compound & space group & case & functional & bulk modulus [GPa] & experiment \\
\hline
LaIrPb & P-62m & - & r²SCAN & 103 & - \\
MgPt2Zn & I4/mmm & - & r²SCAN & 165 & - \\
ReO3-type UO$_{3}$ & - & - & r²SCAN & 162 & - \\
orthorhombic calcium iridium cadmium boride (CaIr$_{4}$CdB$_{4}$) & F222 & - & r²SCAN & 192 & - \\
HgCdP4N8 & P-4 & - & r²SCAN & 169 & - \\
tetragonal Bi2 Br3 O4 Tl3 & P4/mmm & - & r2SCAN+rVV10 & 52 & - \\
tetragonal Cl1 N1 U1 & P4/nmm & - & r²SCAN & 85 & - \\
Y2ScRhSe6 & P21/c & - & r²SCAN & 76 & - \\
tetragonal Ca$_{3}$Ga$_{4}$Al$_{5}$ intermetallic & P4/mmm & - & r²SCAN & 54 & - \\
trigonal Li$_{2}$CaYbBi$_{2}$ intermetallic & P$\bar{3}$m1 & - & r²SCAN & 36 & - \\
TlCl & I41/amd & - & r2SCAN+rVV10 & 23 & TlCl (Pm-3m): bulk modulus = 23.6 GPa \\
rhombohedral indium zirconium telluride (InZrTe$_{2}$) & R$\bar{3}$m & - & r2SCAN+rVV10 & 39 & - \\
hexagonal strontium ruthenium arsenide (SrRu$_{6}$As$_{4}$) & P$\bar{6}$m2 & - & PBE & 184 & - \\
trigonal ZrTi$_{2}$Nb$_{6}$ intermetallic & P$\bar{3}$m1 & - & PBE & 143 & - \\
orthorhombic LaPtGa intermetallic & Pnma & spin-unpolarized & r²SCAN & 100 & - \\
monoclinic lanthanum titanium niobium oxide (LaTiNbO$_{6}$) & C2 & - & r²SCAN & 128 & - \\
BaMgSi2O6 & I4/mmm & no spin & r2SCAN+rVV10 & 86 & - \\
rhombohedral Mg2 S1 Se1 & R$\bar{3}$m & - & r²SCAN & 72 & - \\
orthorhombic LaNiZn intermetallic & Pnma & - & PBE & 67 & - \\
monoclinic Ca1 Co1 O6 Si2 & C2/c & - & r2SCAN+rVV10 & 127 & - \\
tetragonal K2HgSnTe4 & I-42m & - & r2SCAN+rVV10 & 21 & - \\
CsAlMo2O8 & P-3m1 & - & r²SCAN & 37 & - \\
rock-salt MnO & - & - & r2SCAN+U & 161 & bulk modulus = 162 GPa (rocksalt (B1), Eulerian finite-strain fit, K' = 4.8, diamond-anvil static compression) \\
tetragonal tungsten bronze Ba$_{3}$Ta$_{5}$O$_{15}$ & - & - & r²SCAN & 188 & - \\
orthorhombic NaSr$_{2}$Pd$_{3}$Zn$_{2}$ intermetallic & Cmcm & - & r²SCAN & 52 & - \\
rhombohedral beryllium nickel aluminum nitride (BeNiAlN$_{2}$) & R3m & - & PBE & 160 & - \\
Cs2HgSnPo4 & P4/nbm & - & r2SCAN+rVV10 & 17 & - \\
tetragonal calcium mercury fluoride (CaHgF$_{4}$) & P4/mmm & - & r²SCAN & 97 & - \\
TiPtSi & Pnma & no spin & r²SCAN & 204 & - \\
monoclinic bismuth osmium selenide (BiOsSe) & P2$_{1}$/c & - & r2SCAN+rVV10 & 137 & - \\
orthorhombic Li2 S2 Se1 Sn1 & Cmc2$_{1}$ & - & r²SCAN & 31 & - \\
B1 LaSb & - & - & r2SCAN+rVV10 & 57 & bulk modulus = 71.5 GPa (powder, high-pressure X-ray diffraction) \\